{"compound": "TaWS₂Se₂", "space_group": "Cm", "system": "free-standing 2D crystal, 2-layer", "method": "HSE06+D3(BJ)", "theoretical band gap [eV]": 0.00}
{"compound": "Sr₂Pd₃InSn₄", "space_group": "P4̄m2", "system": "neutral palladium-on-tin antisite (Pd_Sn) (site 3 of 3), 30-atom cell, chemical potentials of the pure elements", "method": "optB88-vdW", "remark": "doubtful: it includes the strain energy of another functional's geometry", "defect formation enthalpy ΔH_f [eV]": 0.12}
{"compound": "MnRhNiGa(110)", "space_group": "F4̄3m", "system": "thickness t = 4.2 Å", "method": "r2SCAN+rVV10", "net magnetization [μ_B/atom]": 1.18}
{"compound": "MnPdO4", "space_group": "C2/m", "method": "r2SCAN+rVV10", "remark": "not the ground state", "highest spin moment of any atom [μ_B]": 2.709}
{"compound": "HfZr₂Se₄", "space_group": "P1", "method": "DFT-r2SCAN", "mass density [g cm⁻³]": 7.133, "⟨d_NN⟩ [Å]": 2.683, "unit-cell parameter a [Å]": 7.353, "length of lattice vector b [Å]": 7.400, "c-axis lattice parameter [Å]": 7.484, "avg. distance from Zr to its 6 NNs [Å]": 2.759}
{"compound": "Ba₂RhNi₂(112̄0)", "space_group": "R3̄m", "system": "thickness t = 8.5 Å", "method": "DFT-HSE06", "remark": "doubtful: it includes the strain energy of another functional's geometry", "specific surface energy [J/m²]": 0.75}
{"compound": "Rb₂OsCl₄Br₂", "space_group": "I4/mmm", "method": "DFT-PBEsol", "DOS near E_F (about ±0.2 eV) [states/eV per atom]": 0.583, "spin polarization ratio near the Fermi energy [%]": -99.14, "highest spin moment of any atom [μ_B]": 1.302}
{"compound": "Ba₂TeH₂", "space_group": "I4/mmm", "method": "DFT-HSE06", "G_VRH [GPa]": 17.98, "VRH Young's modulus [GPa]": 45.40, "single-crystal elastic constant C11 [GPa]": 71.58, "single-crystal elastic constant C12 [GPa]": 12.42, "single-crystal elastic constant C13 [GPa]": 19.52, "single-crystal elastic constant C33 [GPa]": 45.14}
{"compound": "Zn₂TeSe", "space_group": "P4mm", "method": "DD-PBE0", "theoretical band gap [eV]": 1.82, "experimental value": "ZnSe0.5Te0.5 (alloy, F-43m): band gap = 2.3 eV"}
{"compound": "Y₂Ir₃CoGa₄", "space_group": "P4̄m2", "system": "neutral iridium monovacancy (V_Ir) (4-fold site), simulation box of 30 atoms", "method": "DFT-PBEsol", "DOS near E_F (about ±0.4 eV) [states/eV per atom]": 0.610}
{"compound": "Ca₃TeC₃", "space_group": "P6̄m2", "method": "DFT-r2SCAN", "atomic volume [Å³ per atom]": 20.6}
{"compound": "AgTlI₂", "space_group": "I4/mcm", "method": "DFT (LDA)", "theoretical minimum direct band gap [eV]": 1.427}
{"compound": "LaVO4", "space_group": "P21/c", "system": "S substituting for O (site 2 of 4), 1 in 16", "method": "DFT-HSE06", "unit-cell parameter a [Å]": 6.787, "length of lattice vector b [Å]": 7.544, "c-axis lattice parameter [Å]": 8.377, "⟨d_NN⟩ at the dopant site [Å]": 2.098, "per-atom volume change ΔV/V_0 [%]": 4.281}
{"compound": "Hf₂Cu₂Ga(101)", "space_group": "P4/mbm", "system": "thickness t = 13.2 Å", "method": "HISS", "remark": "doubtful: it includes the strain energy of another functional's geometry", "specific surface energy [J/m²]": 2.14}
{"compound": "YPd2Si2", "space_group": "I4/mmm", "method": "DFT-HSE06", "theoretical band gap [eV]": 0.00, "experimental value": "band gap = 0 eV (a metal, no gap)"}
{"compound": "NaSr₃TaO₆", "space_group": "R3̄c", "system": "neutral strontium monovacancy (V_Sr), simulation box of 44 atoms", "method": "DFT-r2SCAN", "net spin magnetic moment per cell [μ_B]": 2, "highest spin moment of any atom [μ_B]": 0.535}
{"compound": "Ag₅AuSn₄Sb₄", "space_group": "P1̄", "method": "DFT-PBEsol", "remark": "doubtful: the cells may differ in a second way, such as a distortion that only some of them made, so their differences needn't come from the stated change", "atomic volume [Å³ per atom]": 23.4}
{"compound": "La₂FeIn₈", "space_group": "P4/mmm", "system": "potassium at the lanthanum position (K_La), 1 out of 8", "method": "DFT-r2SCAN", "remark": "not the ground state", "unit-cell parameter a [Å]": 4.748, "c-axis lattice parameter [Å]": 12.43, "average distance from the dopant site to its 13 nearest neighbors [Å]": 3.380, "per-atom volume change ΔV/V_0 [%]": 0.256}
{"compound": "Co₂AlSi₂", "space_group": "P3̄m1", "system": "zinc at the cobalt position (Zn_Co), 1 out of 12", "method": "r2SCAN+rVV10", "DOS near E_F (about ±0.4 eV) [states/eV per atom]": 0.226}
{"compound": "HfZrAg(100)", "space_group": "P4/nmm", "system": "thickness t = 7.7 Å", "method": "HSE12", "E_vac − E_F [eV]": 3.36}
{"compound": "In₇AlAs₅Sb₃", "space_group": "Pm", "system": "silicon at the arsenic position (Si_As) (site 1 of 5), 1 out of 10", "method": "DFT-PBEsol", "theoretical occupied-unoccupied gap [eV]": 0.000}
{"compound": "Sr6ZnIn", "space_group": "C2/m", "system": "Hf substituting for Sr (12-fold site), 1 in 24", "method": "DFT-r2SCAN", "DOS near E_F (about ±0.4 eV) [states/eV per atom]": 0.954}
{"compound": "TaHf2S4Te2", "space_group": "Cm", "method": "HSE06+D3(BJ)", "theoretical band gap [eV]": 0.00}
{"compound": "Rb₂PdO₂", "space_group": "Immm", "method": "DFT-PBEsol", "shear sound speed (polycrystalline) [km/s]": 2.076, "θ_D^el [K]": 266.4}
{"compound": "La₃NiIn₅", "space_group": "P31m", "method": "DFT-r2SCAN", "DOS near E_F (about ±0.4 eV) [states/eV per atom]": 0.500}
{"compound": "CuGe₂As₃", "space_group": "Cm", "system": "sulfur at the arsenic position (S_As) (next to 2 Cu and 2 Ge), 1 out of 15", "method": "vdW-DF3-opt1", "DOS near E_F (about ±0.4 eV) [states/eV per atom]": 0.193}
{"compound": "WRuNiSi3", "space_group": "R3m", "system": "(11-20) surface, 5.8 Å film", "method": "DFT-PBEsol", "DOS near E_F (about ±0.2 eV) [states/eV per atom]": 0.709}
{"compound": "RhTeS₂(112̄0)", "space_group": "R3̄m", "system": "thickness t = 10.6 Å", "method": "BEEF-vdW", "remark": "doubtful: it includes the strain energy of another functional's geometry", "specific surface energy [J/m²]": 0.71}
{"compound": "Mn₃Sb", "system": "(111) thin film, ~9 Å thick", "method": "DFT-HSE06", "theoretical band gap [eV]": 0.00}
{"compound": "Ti₂NbSi₆(001)", "space_group": "C222", "system": "thickness t = 13.1 Å", "method": "DFT-HSE06", "remark": "doubtful: it includes the strain energy of another functional's geometry", "specific surface energy [J/m²]": 2.26}
{"compound": "Mg₂ScZn", "space_group": "P4mm", "system": "aluminum at the zinc position (Al_Zn), 1 out of 8", "method": "DFT-r2SCAN", "substitutional energy [eV]": 0.12}
{"compound": "Rh₃PtAl₄(110)", "space_group": "P4/mmm", "system": "thickness t = 6.2 Å", "method": "DFT-r2SCAN", "E_vac − E_F [eV]": 4.87}